Calculated properties

According to PBEsol, black orthorhombic caesium lead triiodide has a V/N of 43.8 A^3/atom. In experiments on it, the volume is 47.46 Å³/atom (295 K, diffraction).
According to PBEsol, La4Au3Zn (Pmm2) has a bulk modulus B of 65 GPa.
According to PBEsol, CaRhO6Br (#149) has a θD^el of 487.6 K.
At the HSE06 level, AgCa2GaTe4 (#121) shows a calculated direct gap Eg,dir of 2.190 eV.
At the HSE06 level, cubic perovskite caesium manganese chloride (-1.5% biaxial strain in the (001) plane) shows a calculated energy gap of 5.52 eV.
At the HSE06 level, Ta8Ge (#139) (on the lattice of Ta8In) shows a calculated energy gap of 0.00 eV.
At the GAM level, Co5Pd2 (#71) (spins alternating (110) planes) (remark: doubtful: it includes the strain energy of another functional's geometry) shows a relative energy (reference: run with ferromagnetic initial moments) of 336.2 meV per Co atom.
At the rSCAN level, ZrPdSi (Pnma) (remark: doubtful: it includes the strain energy of another functional's geometry) shows an E_form of -1.05 eV atom⁻¹.